We ran optB86b-vdW on CrCo2 (Cmcm) and found that its density of states within about 0.2 eV of the Fermi level is 1.147 states/eV per atom.
When corundum-type In2O3 (R-3c) (-4.5% uniaxial strain along [1-100], other dimensions held) is calculated with PET-MAD-S 1.6+D3(BJ) (machine-learned potential), the energy relative to the unstrained cell is 25.64 meV/atom and the uniaxial stress, positive in tension is -14.88 GPa.
We ran SevenNet-0 (machine-learned potential) on Ti₃Ni₃PtSb₄ (#8) (remark: without LO-TO splitting) and found that its highest zone-center phonon frequency is 245 cm⁻¹.
We ran PBEsol on L12 Ni₃Al and found that its density of states within about 0.2 eV of the Fermi level is 0.897 states/eV per atom, its mean Fermi velocity is 2.374 10⁵ m/s, its spin polarisation near the Fermi level is -37.76 % and its largest spin moment on one atom is 0.254 μB. Experiment gives it an ordered moment of 0.075 μB (cubic Cu3Au type (L1_2), for Ni, magnetisation).